formula & symmetry & case & method & remark & result & observed \\
\hline
LaRuGe & P4/nmm & - & r2SCAN & - & density 7.80 g/cm³; energy above competing phases -23 meV/atom; cohesive energy 5.45 eV/atom; states at Fermi level 0.81 per eV per atom & - \\
Bi₂Si₂O₇ & C2/m & interstitial hydrogen (Hᵢ) & r2SCAN, against HSE06's band edges & - & defect's donor level, below the conduction-band bottom 0.86 eV; defect's deepest level, from the nearer band edge 0.86 eV; defect's acceptor level, above the valence-band top 2.62 eV; formation energy of interstitial H⁺ at the valence-band top, from H2 gas -1.52 eV & - \\
Sm2Zr2O7 & Fd-3m & - & HSE06 & 4f levels left out & computed band gap 4.8 eV & - \\
Ti₇Ta₂Sn₂C₆As₂ & R3̄m & - & r2SCAN & - & elongation of the equilibrium shape 1; flatness of the equilibrium shape 2.19; share of the equilibrium shape on its main form of face 51 %; mean surface energy of the equilibrium shape 1.08 J/m²; formation energy of a 5 nm particle -0.694 eV per atom & - \\
PbHf₂Ge₉O₂₄ & P3̄1m & - & r2SCAN & - & shear modulus 125 GPa; Young's modulus 317 GPa & - \\
ordered Hf₀.₅Zr₀.₅O₂ & P1̄ & - & HSE06 & - & computed band gap 5.4 eV & - \\
TiTe4 & P4/mcc & - & r2SCAN+rVV10 & - & density 6.34 g/cm³; energy above competing phases 24 meV/atom; cohesive energy 3.46 eV/atom; states at Fermi level 0.29 per eV per atom & - \\
Ni5Pd2 & Ibam & (110) surface & r2SCAN & on (110), O next to Ni, H to Ni and Pd & barrier to splitting adsorbed H2O in r2SCAN 0.94 eV; barrier to splitting gaseous H2O in r2SCAN 0.37 eV; transition-state energy for splitting H2O in r2SCAN 0.37 eV & - \\
ordered Hg₀.₅Cd₀.₅O & P4₁22 & - & HSE06 & - & volume 19 Å³ per atom & Hg0.5Cd0.5O (C2/m): volume = 15.04 Å³/atom (diffraction) \\
Cs₃YRu₄Si₂P₂ & P4/nmm & - & r2SCAN+rVV10 & - & magnetic moment 0.0 μB per atom & - \\
Nb₂O₅ & C2/m & - & r2SCAN & - & density 4.61 g/cm³; energy above competing phases 35 meV/atom; cohesive energy 6.72 eV/atom & Nb2O5 (phase not stated): density = 4.47 g/cm³ (given as specific gravity), cohesive energy = 6.79 eV per atom \\
Li₂CdTiTe₄ & I4̄2m & - & DD-r2SCANH with spin-orbit coupling & - & computed band gap 1.6 eV & - \\
AgAl(NH₃)F₄ & P2₁ & - & r2SCAN+rVV10 & - & volume 10 Å³ per atom & - \\
Ba4As2Te & I-42d & - & r2SCAN & - & magnetic moment 0.0 μB per atom & - \\
Bi₂Ti₅O₁₃ & P1̄ & - & r2SCAN+rVV10 & - & volume 12 Å³ per atom & - \\
K₃AgMg₄(AsO₄)₂(PO₄)₂·4H₂O & P1 & - & HSE06 & - & computed band gap with spin-orbit coupling 4.91 eV; density 3.12 g/cm³; energy above competing phases 17 meV/atom & - \\
Ho5Zr3Ir2Al2 & F-43m & - & r2SCAN & - & formation energy -0.5 eV per atom & - \\
Ir₄Si & Cmmm & - & r2SCAN & - & magnetic moment 0.0 μB per atom & - \\
Lu3Au3Sb4 & R3m & - & r2SCAN & - & magnetic moment 0.0 μB per atom & - \\
RbLi₂Sc₃O₆ & P6₃/mmc & - & r2SCAN+rVV10 & - & density 3.99 g/cm³; energy above competing phases 42 meV/atom; cohesive energy 5.97 eV/atom & - \\
NaSiBO4 & I-4 & - & HSE06 & - & computed band gap 7.8 eV & - \\
SrPbAl₄O₂(BO₃)₄ & R3̄ & - & r2SCAN & - & magnetic moment 0.0 μB per atom & - \\
Ag₂CdGeTe₄ & I4̄2m & - & r2SCAN+rVV10 & - & magnetic moment 0.0 μB per atom & - \\
Zr2GaSb3 & P-4m2 & (111) surface & r2SCAN & - & work function 4.4 eV & - \\
Ti₅Mo₂N₇ & P3̄m1 & - & r2SCAN & - & formation energy -1.4 eV per atom & - \\
LiSr2Mg2AlN4 & P1 & - & an estimate of Ce³⁺'s light (r2SCAN+U ΔSCF and a learned potential's force constants, scaled to measurement) & - & estimated energy of Ce³⁺'s 5d-4f emission 1.38 eV & - \\
TiMnFe₄Si₂ & P4/mmm & - & r2SCAN & - & largest atomic moment 2.79 μB; magnetisation 0.00 T; size of the spin polarisation at Fermi level 0.00 %; lead of parallel spins over the best other order -11 meV per magnetic atom & - \\
LiHf₂N₃ & C2/m & - & r2SCAN & - & shear modulus 142 GPa; Young's modulus 342 GPa & - \\
Zn2(NH3)Se2 & Pmn21 & - & r2SCAN+rVV10 & - & density 4.16 g/cm³; energy above competing phases -16 meV/atom; cohesive energy 3.18 eV/atom & - \\
Ba₄Zr₄Al₁₄Te & P3̄m1 & - & r2SCAN & - & density 3.72 g/cm³; energy above competing phases 98 meV/atom; cohesive energy 4.15 eV/atom; states at Fermi level 0.51 per eV per atom & - \\
B2 MnNi & - & - & r2SCAN & - & spin polarisation of the current, negative for the minority spin 80 %; lowest plasma frequency of any direction 6.34 eV; highest plasma frequency of any direction 6.34 eV; resistivity times mean free path 10.0 10⁻¹⁶ Ω m²; resistivity times mean free path, along the best axis 10.0 10⁻¹⁶ Ω m²; resistivity times mean free path, along the worst axis 10.0 10⁻¹⁶ Ω m² & - \\
ordered CuIn₀.₅Ga₀.₅TeSe & C2 & antimony substitutional on tellurium (Sb(Te)) & r2SCAN+rVV10, against HSE06's band edges & - & defect's deepest level, from the nearer band edge 0.24 eV; defect's acceptor level, above the valence-band top 0.24 eV; defect's classical barrier to capture 1.70 eV; peak energy of the acceptor's emission 0.67 eV & - \\